Computed values

Calculations on the (001) face of monoclinic yttrium orthoniobate (YNbO4) in P2/c (thickness t = 10.5 Å) with WC yield a computed smallest direct gap of 3.553 eV. In experiments on bulk YNbO4 (C2/c), the optical gap is 4.4 eV (luminescence excitation spectrum).
Calculations on the (001) surface of ScAlO3 perovskite in Pnma (9.8 Å film) with PBE yield a computed smallest direct gap of 3.610 eV.
Calculations on In2SeS in P3m1 with HSE06@PBE yield a computed smallest direct gap of 1.158 eV.
With r2SCAN, we obtain for the (111) face of cubic trilithium arsenide (Li3As) in Pm-3m (thickness t = 4.5 Å) a computed smallest direct gap of 1.029 eV.
Calculations on the monoclinic CuNbO3(100) surface in C2/m (thickness t = 5.1 Å) with HSE06 yield a computed smallest direct gap of 3.102 eV. In experiments on bulk CuNbO3 (Pc), the band gap is 1.57 eV (powder, diffuse reflectance).
With HSE06@PBE, we obtain for the tetragonal TlGaSeTe(100) surface in P4/mbm (thickness t = 12.7 Å) a computed smallest direct gap of 1.272 eV.
With r2SCAN, we obtain for a (10-11) film of Te (about 10 Å thick, with Se for the outermost Te) a computed smallest direct gap of 0.345 eV.
Calculations on a 2D sheet of tetragonal lanthanum oxide iodide (LaOI) in P4/nmm (number of layers: 1) with PBE+D3(BJ) yield a computed smallest direct gap of 3.402 eV. In experiments on bulk LaOI (P4/nmm), the band gap is 4.82 eV (powder, diffuse reflectance).
With PBE0@PBE, we obtain for monoclinic HfZrS2Se2 in P2/m a computed smallest direct gap of 2.107 eV.
Calculations on a 2D sheet of rhombohedral BiSbTe3 in R-3m (number of layers: 1) with LDA yield a computed smallest direct gap of 1.035 eV.
Calculations on the orthorhombic HfSnO4(010) surface in Cmmm (thickness t = 6.9 Å) with r2SCAN+rVV10 yield a computed smallest direct gap of 3.376 eV.
Calculations on α-zinc(II) chloride with HSE06@PBE yield a computed smallest direct gap of 5.643 eV.
Calculations on B1 lead monosulfide with HSE06 yield a computed smallest direct gap of 0.925 eV. In the lab, it shows a smallest direct gap of 0.41 eV (rocksalt, 300 K, direct).
With HSE06, we obtain for the tetragonal silicon(IV) sulfide(110) surface (thickness t = 7.6 Å) a computed smallest direct gap of 3.411 eV.
Calculations on β-potassium bismuth disulfide with HSE06@PBE yield a computed smallest direct gap of 2.445 eV. When KBiS2 (alloy, Fm-3m) is measured, the band gap is 1.23 eV (diffuse reflectance).
Calculations on the orthorhombic BiTaTe4(100) surface in Pmn21 (thickness t = 7.7 Å) with PBEsol yield a computed smallest direct gap of 0.558 eV.
With HSE06, we obtain for trigonal AsSbCl3I3 in P3 a computed smallest direct gap of 3.648 eV.
With HSE06, we obtain for the (11-20) surface of B2NP in R3m (8.7 Å film) a computed smallest direct gap of 1.851 eV.
With PBE0@PBE, we obtain for the tetragonal ordered Mg0.2Zn0.8S(100) surface in I-4 (thickness t = 4.3 Å) a computed smallest direct gap of 4.094 eV.
Calculations on a 2D sheet of monoclinic diarsenic triselenide (As2Se3) in C2/m (2 monolayers) with r2SCAN yield a computed smallest direct gap of 0.962 eV. Measurements on bulk As2Se3 (phase not stated) find a smallest direct gap of 2.0 eV (single crystal, 300 K, optical absorption).
With r2SCAN, we obtain for the (001) face of erlichmanite (osmium(IV) sulfide) (thickness t = 8.4 Å) a computed smallest direct gap of 0.815 eV.
With GLLB-SC, we obtain for trigonal CdZn2S2Se in P3m1 a computed smallest direct gap of 1.635 eV.
With HSEsol, we obtain for a 2D sheet of monoclinic BiSb5Te9 in Cm (2 monolayers) a computed smallest direct gap of 0.740 eV.
Calculations on a 2D sheet of hexagonal boron nitride (BN) in P-6m2 (4 monolayers) with LDA yield a computed smallest direct gap of 4.273 eV. When BN (hexagonal (h-BN), P63/mmc) is measured, the smallest direct gap is 6.45 eV (film, doped, 300 K, photocurrent excitation spectroscopy).
With LDA, we obtain for the rhombohedral ScInO3(0001) surface in R-3 (thickness t = 14.2 Å) a computed smallest direct gap of 3.001 eV.
With PBE0@PBE, we obtain for the beta-gallium sesquioxide(100) surface (thickness t = 12.1 Å) a computed smallest direct gap of 4.407 eV. Experimentally, bulk Ga2O3 (β, C2/m) has a smallest direct gap of 4.9 eV (ARPES).
Calculations on rhombohedral ordered Mg0.5Cd0.5S in R3m with HSEsol yield a computed smallest direct gap of 2.829 eV.
With HSE03, we obtain for Al5P2As3 in R3m a computed smallest direct gap of 2.666 eV.
Calculations on monoclinic ordered Sn0.5Si0.5O2 in C2 with PBE+D3 yield a computed smallest direct gap of 2.897 eV.
Calculations on a 2D sheet of α-mercury diiodide (5 monolayers) with HSE06@PBE yield a computed smallest direct gap of 2.176 eV. When bulk HgI2 (P42/nmc) is measured, the band gap is 2.13 eV.
Calculations on the 2H-copper(I) gallium oxide(10-10) surface (thickness t = 12.7 Å) with r2SCAN+D3(BJ)-ATM yield a computed smallest direct gap of 1.483 eV. Experimentally, bulk CuGaO2 (Pna21) has a band gap of 1.47 eV (powder, diffuse reflectance absorption edge).
With PBE, we obtain for the rhombohedral ordered SnS0.4Se0.6(11-20) surface in R-3m (thickness t = 4.2 Å) a computed smallest direct gap of 1.320 eV.